Computed values

Formula, Case, Method, Mean atomic volume [Å³/atom], experiment
φ-AgIn₂, +1.5% uniaxial strain along [001], DFT-r2SCAN, 22.6, unstrained AgIn2 (I4/mcm): volume 22.17 Å³/atom (diffraction)